Calculations on HgCd₃Te₄ (Pmm2) with PET-MAD-S 1.6 (machine-learned potential) (remark: without LO-TO splitting) yield a maximum zone-center phonon frequency (no LO-TO splitting) of 146 1/cm. Calculations on Ta₂PbO₆ (C2/m) with r2SCAN yield a volume of 14.9 Å³ per atom. Calculations on NiIrLa₂ (R3m) with r2SCAN+D3(BJ) yield a volume of 27.2 Å³ per atom. Calculations on SnPd₂Ca (R-3m) with PET-MAD-S 1.6 (machine-learned potential) yield a C44 of 19.68 GPa, an isotropic Poisson ratio (VRH) of 0.284, an isotropic aggregate VP of 3.675 km s⁻¹, an isotropic aggregate VS of 2.018 km s⁻¹ and a θD^el of 240.8 K. With r2SCAN, we obtain for NbMoTiC₃ (C2) a volume of 10.5 Å³ per atom. Calculations on InPO4 (F-43m) with PBEsol yield an electron band mass of 0.50 m0. With HSE06+D3(BJ), we obtain for CdSbBr (P2₁/m) (cell parameters taken from CdSbI) a theoretical Eg (direct) of 0.734 eV. With LDA, we obtain for TaCaBa₂Se₆ (C2/m) a density of states N(E) averaged over approximately EF ± 0.2 eV of 0.482 states/eV per atom. Calculations on Sn₂Pd₂La (C2/m) with r2SCAN yield a heat of formation of -0.84 eV/atom. Calculations on WBaF₆ (Fm-3m) with PBEsol yield a lowest zone-center optical phonon frequency (negative if imaginary) of 32.06 1/cm. Calculations on ZnTiSc (P4/nmm) with r2SCAN yield a theoretical electronic band gap of 0.00 eV. With PBEsol, we obtain for GaAu₆Nb (P4/mmm) a ρ_calc of 16.40 g/cc, a mean NN distance of 2.836 Å, a lattice parameter a of 4.261 Å, a lattice constant c of 7.497 Å and an avg. NN distance at the Au site (12 neighbors) of 2.896 Å. Calculations on Sc3In3GaN7 (R3m) (+1% biaxial strain in the (0001) plane, other dimensions held) with r2SCAN yield a mean NN distance of 2.264 Å, a minimum distance from Ga to its nearest neighbors of 2.203 Å and a longest center-to-vertex distance in the Ga coordination polyhedron of 2.206 Å. Calculations on TiNa₂Se₃ (Imm2) (cell parameters taken from Ag₂TiSe₃) with r2SCAN (remark: without LO-TO splitting) yield a maximum zone-center phonon frequency (no LO-TO splitting) of 397 1/cm. With r2SCAN, we obtain for Mg₂Ba₂SeS₃ (Pmm2) (under uniaxial strain of +1% in the [001] direction) (remark: without LO-TO splitting) a maximum zone-center phonon frequency (no LO-TO splitting) of 337 1/cm. With HSE06, we obtain for InBiSe2 (R3m) a volume of 30.1 Å³ per atom. Experiment gives CrSi2 (P6222) a shear modulus of 153.3 GPa (single crystal), a Young's modulus of 347 GPa and a Poisson's ratio of 0.16 (single crystal). Calculations on CrSi₂ (Fddd) with GAM yield a modulus of rigidity (Hill average) of 207.5 GPa, an aggregate Young's modulus Y (VRH) of 498.0 GPa, an isotropic Poisson ratio (VRH) of 0.200, an isotropic aggregate VP of 10.08 km s⁻¹ and an isotropic aggregate VS of 6.169 km s⁻¹. With r2SCAN+D3(BJ), we obtain for Sn₄S₅Te₃ (P3m1) a C33 of 28.84 GPa, a C44 of 8.21 GPa and an isotropic Poisson ratio (VRH) of 0.283. Calculations on Be3MgSeTe3 (R3m) (-1.6% uniaxial strain along [0001]) with r2SCAN yield a volume of 23.5 Å³ per atom. With r2SCAN, we obtain for Pb₂Cd₂SSe₃ (P3m1) a volume of 32.4 Å³ per atom. With OFR2, we obtain for SnPtRhSc (I-4m2) a volume of 16.7 Å³ per atom. Calculations on PtCuMo₄Nb₂ (Pmmm) with rMS-RPBEl yield a density of states N(E) averaged over approximately EF ± 0.2 eV of 1.060 states/eV per atom. In the lab, unstrained NbCuO3 (C2/m) shows a smallest direct gap of 2.09 eV (powder, diffuse reflectance). Calculations on NbCuO₃ (C2/m) (-1.5% isotropic strain within the (100) plane) with PBEsol yield a theoretical Eg (direct) of 1.174 eV. With MS2, we obtain for PdAuAgIn (I-4m2) a density of states N(E) averaged over approximately EF ± 0.2 eV of 0.376 states/eV per atom and an average band velocity magnitude at EF of 9.587 10⁵ m/s. Calculations on MoBr₆ (R-3) (external pressure of 8 GPa) with PBEsol+DMFT yield a largest long-lived d-shell local moment in the paramagnetic state of 0.106 μ_B, a largest instantaneous d-shell magnetic moment of 1.779 μ_B and a quasiparticle mass enhancement factor m*/mb of 1.080. With DD-RSH-CAM, we obtain for PdRbO₆Br (P312) (cell parameters taken from CsPdO₆Br) a theoretical Eg (direct) of 4.954 eV. With WC, we obtain for TlK₄F₅ (I4) a theoretical Eg (direct) of 4.403 eV. With HSE06, we obtain for Pb2Ti3O8 (C2/m) a heat of formation of -2.57 eV/atom. With PBEsol, we obtain for K3YI6 (R-3) a static εr of 6.4. Calculations on TiHf₃P₄ (P3m1) (external pressure of 2.5 GPa) with BLYP yield a density of states N(E) averaged over approximately EF ± 0.2 eV of 0.336 states/eV per atom. Calculations on AuAg₂Y₂Ca (I4mm) with r2SCAN yield a heat of formation of -0.53 eV/atom. In experiments on unstrained Ag2GeTe3 (phase not stated), the band gap is 0.25 eV (existence of the compound disputed). Calculations on Ag₂GeTe₃ (Cmc2₁) (cell parameters taken from Ag₂SiTe₃) with r2SCANh yield a theoretical electronic band gap of 0.77 eV.